BiOF (P4/nmm): calculated and measured properties

### Density
| source | value | notes |
|---|---|---|
| r²SCAN | 10.13 g/cm³ | calculated |
| PBE | 9.8 g/cm³ | calculated |
| expt. | 9 g/cm³ | zavaritskite, measured specific gravity |
| expt. | 9.21 g/cm³ | zavaritskite, from X-ray cell |

### Band gap
| source | value | notes |
|---|---|---|
| HSE06 | 3.27 eV | calculated |
| r²SCAN | 2.72 eV | calculated |
| PBE | 2.31 eV | calculated |
| expt. | 3.4 eV | - |

### Volume
| source | value | notes |
|---|---|---|
| r²SCAN | 13.33 Å³/atom | calculated |
| PBE | 13.78 Å³/atom | calculated |
| expt. | 14.66 Å³/atom | diffraction |
| expt. | 14.57 Å³/atom | diffraction |